formula, space group, theory, result, measured
rubidium silver bromide (RbAgBr2), "R-3m, No. 166", r²SCAN, formation enthalpy -1.27 eV atom⁻¹, -
SnO2, Fddd, PET-OMAD-S (machine-learned potential), bulk modulus 151 GPa, "SnO2 (P42/mnm): bulk modulus = 203 GPa (polycrystal, ultrasonic)"